With DFT-PBEsol, we obtain for monoclinic Cu<sub>3</sub>Pd<sub>4</sub>Sn<sub>2</sub> [C2/m, #12] ((100) in-plane biaxial strain of -2%) a theoretical band gap of 0.0 eV.
Calculations on orthorhombic Al<sub>2</sub>B<sub>2</sub>BaO<sub>7</sub> [Cmcm, #63] with DFT-PBEsol yield a theoretical smallest direct gap of 5.284 eV. Experiment gives Al2B2BaO7 (R32) an optical gap of 6.19 eV.
With WC, we obtain for trigonal Mg<sub>3</sub>S<sub>2</sub>Se<sub>4</sub>Zn<sub>3</sub> [P3m1, #156] (pressurized to 2 GPa) a mean electron effective mass of 0.16 electron masses.
With SCAN, we obtain for face-centered cubic argon a mean electron effective mass of 0.60 electron masses. As measured, it has an electron mass of 0.45 m_e (solid, from Wannier series of methyl iodide impurity, impurity absorption spectra).
With DFT (LDA), we obtain for HfIrSb [P-42m] (remark: doubtful: it includes the strain energy of another functional's geometry) a formation energy of -0.7 eV per atom.
Calculations on tetragonal Al<sub>4</sub>IrRh<sub>3</sub> [P4/mmm, #123] with DFT-PBEsol yield a density of states within about 0.2 eV of the Fermi level of 0.294 states/eV per atom.
With vdW-DF2, we obtain for Sc4ZrO [C2/c] a density of states within about 0.4 eV of the Fermi level of 1.201 states/eV per atom.
Calculations on tetragonal Ge<sub>2</sub>Ni<sub>2</sub>Np [P4/mmm, #123] (+0.5% [001] uniaxial strain) with DFT (LDA) yield a net magnetic moment of 0.0 μB per atom.
With DFT (LDA), we obtain for InSiTe3 [P-31m] (remark: doubtful: it includes the strain energy of another functional's geometry) a formation energy of -0.2 eV per atom.
Calculations on trigonal Cd<sub>3</sub>S<sub>6</sub>Te<sub>2</sub>Zn<sub>5</sub> [P3m1, #156] ((0001) in-plane biaxial strain of -1.6%) with hybrid DFT (HSE06) yield a volume of 24 Å³ per atom.
Calculations on orthorhombic NbPV<sub>2</sub> [Cmcm, #63] with optPBE-vdW yield a density of states within about 0.2 eV of the Fermi level of 0.615 states/eV per atom.
With TASK, we obtain for tetragonal carbon disulphide [P4<sub>2</sub>/mnm, #136] (remark: doubtful) a hole mass (harmonic mean over directions) of 1.378 m_e.
With DFT-PBEsol, we obtain for tetragonal Cu<sub>8</sub>Ta [I4/mmm, #139] a density of states within about 0.2 eV of the Fermi level of 0.375 states/eV per atom.
With DFT-PBEsol, we obtain for monoclinic Au<sub>2</sub>K<sub>3</sub>NaSb<sub>2</sub> [Pm, #6] a formation energy of -0.4 eV per atom.
With PET-MAD-S 1.6 (machine-learned potential), we obtain for hexagonal B<sub>4</sub>MgSn [P6/mmm, #191] a bulk modulus of 140 GPa.
With DFT (LDA), we obtain for WIrCoCu [F-43m] (at 4 GPa) a theoretical band gap of 0.0 eV.